First-principles data

Calculations on CoAg in P-6m2 (-1.2% uniaxial strain along [1-100]) with EAM (force field) yield a V/N of 14.2 Å³/atom.
Calculations on C2 Si1 V1 in #115 with GGA-PBE yield a magnetization M of 0.17 μB/atom.
With GGA-PBEsol, we obtain for rhombohedral lanthanum aluminum oxide in #167 a density of 6.583 g/cc, a mean distance to the closest neighbouring atom of 2.016 Å, a unit-cell edge length a of 5.353 Å, a c-axis length of 13.05 Å and a mean distance d$_{avg}$ of the 6 nearest atoms from the La site of 2.578 Å. Measurements on it find a density of 6.51 g/cm³ (pseudocubic perovskite, single crystal, 298 K) and a = 5.36, c = 13.086 Å (diffraction).
Calculations on ordered Sn$_{0.25}$Si$_{0.75}$C in #215 with GGA-PBEsol yield a low-frequency dielectric constant of 11.6.
Calculations on ordered Hf$_{0.25}$Zr$_{0.75}$Se$_{2}$ in #115 (at 2 GPa) with GFN1-xTB (tight binding) yield a calculated E$_{g}$^dir of 0.459 eV.
With BLYP, we obtain for TiO2 in P42/nmc (remark: without LO-TO splitting) a highest phonon wavenumber at q = 0 (without LO–TO splitting) of 617 cm⁻¹. As measured, TiO2 (rutile, P42/mnm) has a highest zone-centre phonon of 826 cm⁻¹ (Raman).
Calculations on Cd1 S4 Sn3 in #166 with PET-MAD-S 1.6 (machine-learned potential) (remark: without LO-TO splitting) yield a highest phonon wavenumber at q = 0 (without LO–TO splitting) of 240 cm⁻¹.
Calculations on strontium aluminum niobate in #123 (+0.75% uniaxial strain along [100]) with GGA-PBE yield an average electron effective mass of 0.40 mₑ.
Calculations on HfZrO4 in P-4m2 (+1.6% biaxial strain in the (110) plane) with GGA-PBEsol yield a minimum optical phonon frequency ω$_{min}$ at the Γ point (imaginary modes negative) of 61.36 cm⁻¹ and an average electronic part of the relative permittivity of 5.333.
Calculations on h-boron nitride in #194 (-1.6% uniaxial strain along [1-100]) with rev-vdW-DF2 yield a mean lateral strain ε$_{lat}$ of 0.139 %.
With MACE-MPA-0+D3(BJ) (machine-learned potential), we obtain for Al5 Ga1 N6 in #155 a V/N of 9.9 Å³/atom.
Calculations on Al2 As1 Ga1 Sb2 in #44 with GGA-PBEsol yield a V/N of 26.9 Å³/atom.
Calculations on germanium oxide in #15 (+0.8% biaxial strain in the (001) plane) with PBE0@PBE yield a calculated E$_{g}$^dir of 5.992 eV. When unstrained GeO2 (rutile, P42/mnm) is measured, the band gap is 4.68 eV (10 K, optical absorption).
With GGA-PBE, we obtain for barium peroxide in #63 a V/N of 21.6 Å³/atom. Experimentally, BaO2 (I4/mmm) has a volume of 16.52 Å³/atom (diffraction).
Calculations on Bi1 Nb1 O6 Pb2 in #25 with r²SCAN (remark: doubtful: it includes the strain energy of another functional's geometry) yield an enthalpy of formation of -1.78 eV/atom.
Calculations on Al2 Bi1 La1 O6 in #121 (-1.5% biaxial strain in the (001) plane) with GGA-PBE yield a strain perpendicular to the (001) plane of 1.354 %.